Computed values

- La3CuSiS7 (P63), Ga on the Si site (Ga(Si)), 1 out of 4: r2SCAN+D3(BJ)-ATM substitution energy 1.21 eV
- alpha-VIr (Cmmm), (100) surface, 8.6 Å film: DFT-PBEsol calculated band gap 0.00 eV
- YGaF6 (yttrium gallium fluoride) (Fm-3m), neutral Y vacancy (V(Y)), 32-atom supercell: HISS calculated widest gap near the Fermi level 8.985 eV, calculated gap between filled and empty levels 0.076 eV, net spin moment of the cell 3 μB, largest spin moment on one atom 0.464 μB
- FeCN2 (P63/mmc): DFT-PBEsol (remark: not the ground state) lattice constant a 3.052 Å, lattice constant c 9.664 Å, density 4.084 g/cm³, mean distance to the nearest neighbour 1.457 Å, shortest distance between two atoms 1.235 Å [expt.: a = 3.269, c = 9.401 Å (293 K, diffraction)]
- cubic Rb3Bi, (110)-oriented surface, 9.5 Å thin film: AM05 (remark: doubtful) work function 1.69 eV
- L10 CoPt: r2SCAN+rVV10 density of states within about 0.4 eV of the Fermi level 0.821 states/eV per atom, spin polarisation near the Fermi level -63.91 %, largest spin moment on one atom 2.159 μB [expt.: ordered moment 1.7 μB (for Co, on a powder)]
- Sc8Ag4Zn3Cd (Fmm2): DFT-PBEsol energy of formation -0.33 eV per atom
- In2GaP2As (Cm), (010)-oriented surface, 10.2 Å thin film: HSE03 calculated band gap 1.45 eV
- YInSe3 (yttrium indium selenide) (P3m1), 2D sheet, N = 2 layers: r2SCAN+D3(BJ) cleavage energy 0.49 J/m²
- MoSTe (Pmmn), sheet, 2 layers: r2SCAN+D3(BJ) ionization potential 5.15 eV
- Sn2Ge5Se3Te4 (P1): DFT-HSE06 calculated gap between filled and empty levels 0.199 eV, calculated widest gap near the Fermi level 0.208 eV
- Al3BNP3 (Cm): DFT (LDA) calculated gap between filled and empty levels 0.161 eV
- Ag4Cu5 intermetallic, slab model of the (001) surface, approximately 12 Å thick, {531} in cubic notation: optB88-vdW density of states within about 0.2 eV of the Fermi level 0.290 states/eV per atom
- ScHfGa6 intermetallic (P4/mmm), neutral Sc on the Ga site (Sc(Ga)) (next to 8 Ga and 4 Hf), 32-atom supercell, elemental reference states: rev-vdW-DF2 (remark: doubtful: it includes the strain energy of another functional's geometry) defect formation energy -0.27 eV
- ordered Hg0.5Zn0.5Se (Pmn21), neutral Se interstitial (Se(i)), 32-atom supercell: DFT-PBEsol calculated gap between filled and empty levels 0.058 eV
- TaGaOCl4 (C2): rVV10 bulk modulus 26 GPa
- Y3Sc7 intermetallic (C2/m), (110)-oriented surface, 9.0 Å thin film: HISS work function 2.87 eV
- Mg2MnNi3 intermetallic (P63/mmc), (10-10)-oriented surface, 4.2 Å thin film: HISS density of states within about 0.2 eV of the Fermi level 0.397 states/eV per atom, spin polarisation near the Fermi level -9.71 %, largest spin moment on one atom 4.088 μB
- MoTlO4 (molybdenum thallium oxide) (Cmmm): WC density of states within about 0.4 eV of the Fermi level 0.197 states/eV per atom, spin polarisation near the Fermi level 42.92 %, largest spin moment on one atom 0.440 μB
- Ca2MgPt2 intermetallic (Immm), (100)-oriented surface, 8.6 Å thin film: DFT-r2SCAN surface energy 1.04 J/m²
- Ca2Mg2Ag5Au3In4 (Cm): DFT-PBEsol mean distance from Au to its 11 nearest neighbours 3.032 Å, mean distance from Ag to its 11 nearest neighbours 3.045 Å
- tetragonal Cu2CdGeSe4, S on the Se site (S(Se)), 1 out of 16: DFT-HSE06 calculated widest gap near the Fermi level 0.895 eV, calculated gap between filled and empty levels 0.895 eV [expt.: undoped Cu2CdGeSe4 (tetragonal stannite, I-42m): band gap 1.2 eV (single crystal, 300 K, optical absorption)]
- TeSe2O6 (P21/c): DFT-PBEsol mean electron mass 0.37 electron masses
- TiRuSi (titanium ruthenium silicide) (Pnma), (010)-oriented surface, 7.9 Å thin film: r2SCAN+D3(BJ)+SOC (remark: doubtful: it includes the strain energy of another functional's geometry) surface energy 3.06 J/m²